Simulation summary

When ZrWO5 [Pm] is calculated with LAK (remark: doubtful: it includes the strain energy of another functional's geometry), the formation enthalpy is -2.90 eV per atom.

We ran LDA on W3TaSi8 [P2/m] (remark: doubtful: it includes the strain energy of another functional's geometry) and found that its formation enthalpy is -0.47 eV per atom.

We ran PET-OMat-S (machine-learned potential) on Ru2MnPt3Ni2 [Cmmm] and found that its formation enthalpy is 0.00 eV per atom.

When Ba2TiSnO6 [P4/mmm] is calculated with GGA-PBE (remark: doubtful: it includes the strain energy of another functional's geometry), the formation enthalpy is -2.56 eV per atom.

We ran optB88-vdW on Zr2NbCN2 [Imm2] and found that its formation enthalpy is -1.48 eV per atom.

When Os2CdZn4Ga [R-3m] is calculated with LDA, the formation enthalpy is 0.29 eV per atom.

When Y2ScAlO6 [P-6m2] is calculated with SevenNet-l3i5 (machine-learned potential), the formation enthalpy is -3.37 eV per atom.

When Hf3TiO8 [I-42m] is calculated with GGA-PBEsol (remark: doubtful: it includes the strain energy of another functional's geometry), the formation enthalpy is -3.53 eV per atom.

We ran GGA-PBEsol on ZrTiN2 [P4/mmm] and found that its formation enthalpy is -1.94 eV per atom.

When La2TaNbN4 [P-6m2] is calculated with PET-OMat-S (machine-learned potential), the formation enthalpy is -1.24 eV per atom.

Experimentally, CsPbI3 (Pnma) has a formation enthalpy of -538.9 kJ/mol (solution calorimetry in DMSO). We ran LDA on α-CsPbI3 [Pm-3m] and found that its formation enthalpy is -1.29 eV per atom.

When Ni4AgCuSn2 [R-3m] is calculated with GGA-PBEsol, the formation enthalpy is -0.13 eV per atom.

In the lab, GeO2 (phase not stated) shows a formation enthalpy of -580 kJ/mol (298 K). We ran LDA on ideal β-cristobalite GeO2 (remark: doubtful: it includes the strain energy of another functional's geometry) and found that its formation enthalpy is -1.66 eV per atom.

Measurements on SiO2 (P41212) find a formation enthalpy of -215.95 kcal/mol (β-cristobalite, 298 K, low-temperature form, below 523 K). When alpha-cristobalite SiO2 is calculated with r²SCAN, the formation enthalpy is -3.05 eV per atom.

We ran GGA-PBEsol on MgGeN2 [R3m] (remark: doubtful) and found that its formation enthalpy is -0.45 eV per atom.

When TiMoCo6 [P-6m2] is calculated with MACE-MPA-0 (machine-learned potential), the formation enthalpy is -0.14 eV per atom.